Computed values

Measurements on bulk InSb (F-43m) find a band gap of 0.16 eV. When the (100) surface of InSb (Imm2) (14.0 Å film) is calculated with GGA-PBE, the calculated band gap is 0.00 eV.
Measurements on bulk LiNbO3 (R3c) find an optical gap of 3.8 eV (single crystal, approximate, absorption edge at 330 nm). We ran HSE06@PBE on a (11-20)-oriented ferroelectric LiNbO3 surface (R3c) (7.8 Å thick film) and found that its calculated band gap is 4.91 eV.
We ran PBE+D3(BJ) on a (010)-oriented orthorhombic Ga3Sb2P surface (Imm2) (12.5 Å thick film) and found that its calculated band gap is 0.25 eV.
We ran PBE0@PBE on a free-standing 2D crystal of monoclinic MgPb3I8 (P2/m) (2-layer slab) and found that its calculated band gap is 3.90 eV.